Simulation summary

At the HSE06 level, MgVN2 [R-3m] (spins alternating (11-20) planes) (remark: doubtful: the cells may be in different spin or electronic states, so their differences needn't come from the stated change) shows a calculated band gap of 0.31 eV.
According to MS0, A15 InNb3 ((001) biaxial strain, ε = -1%) has an atomic volume of 18.3 Å³/atom. Experimentally, unstrained InNb3 (Pm-3n) has a volume of 18.64 Å³/atom (diffraction).
According to rMS-RPBEl, NiAs-type ZrTe [P6_3/mmc, #194] has an atomic volume of 23.7 Å³/atom. Experimentally, it has a volume of 22.49 Å³/atom (diffraction).
At the rev-vdW-DF2 level, Sn4TiS4Se6 [P3m1, #156] (remark: doubtful) shows a CBM effective mass of 0.72 m₀.